According to HSE (25% exact exchange, 33% in cubic BN) defect energies in mass action, silicon-doped BAs with a dopant concentration of 10^17.4 cm⁻³, annealed at 600 °C after growth at 850 °C, an anion share of 0 and a hydrogen partial pressure of 10^−1 bar has a log10 of the holes per cm³ of 17.32, a log10 of the compensating charge per cm³ of 13.17 and a supersaturation of -0.494 eV.
According to r2SCAN+rVV10, LiY2Ru(1 1 0) surface [Fm-3m] has a surface energy of 1.41 J/m2.
According to r2SCAN+rVV10, the (101) surface of PdSiI4 [I-4] has a semilocal ionisation energy of 4.80 eV and a semilocal electron affinity of 3.65 eV.
At the r²SCAN level, Mg2Ni2Sn [P4/mbm] shows a density of 5.70 g/cm³, an energy above competing phases of 94 meV/atom, a cohesive energy of 3.34 eV/atom and a states at Fermi level of 0.53 per eV per atom.
At the RPBE level, the Rh(111) surface under +2% strain shows a d-band centre of -1.69 eV, a lowest exchange energy with the second layer of 0.00 eV and a height of OH above the scaling line of 0.01 eV.
At the an estimate of Ce³⁺'s light (PBEsol ΔSCF and a learned potential's force constants, scaled to measurement) level, Sr3AlO4F [I4/mcm] shows an estimated energy of Ce³⁺'s 5d-4f emission of 3.11 eV.
At the PBE level, Ni2Be(0 0 1) surface [I4/mmm] (without spin polarization) shows a work function of 4.87 eV.
According to HSE06, CdUO4 [R-3m] has a calculated band gap of 3.55 eV.
At the LDA level, As-containing Si(001) at +4% strain in equilibrium with a reservoir of Cl at Δμ = −0.46 eV shows a surface energy of 0.789 J/m², a clearing potential of -1.03 eV, a mean surface stress of 0.321 N/m and a distance to a phase boundary of 0.38 eV.
At the r²SCAN level, Ca2PtAu(1 1 0) surface [Fm-3m] shows a surface energy of 0.75 J/m2.
According to PBE, LiIrAl2(1 1 0) surface [Fm-3m] has a work function of 4.31 eV.
According to r²SCAN, EuIrP(1 1 0) surface [P2_13] has an energy of CH4's fragments side by side in r2SCAN of -0.28 eV and an adsorption energy of whole CH4 in r2SCAN of -0.20 eV.
At the PBEsol level, GdSI [Pmmn] shows a PBEsol gap of the bands other than f, at the valence in the Hubbard-I limit of 2.5 eV.
According to r2SCAN+rVV10, paraelectric BaAl2O4 has a magnetic moment of 0.00 μB/atom.
At the HSE06 level, TlZnF3 [Pm-3m] shows a calculated least direct gap of 5.22 eV.
At the r²SCAN level, Li2ZrN2 [P-3m1] shows a formation energy of -1.31 eV/atom.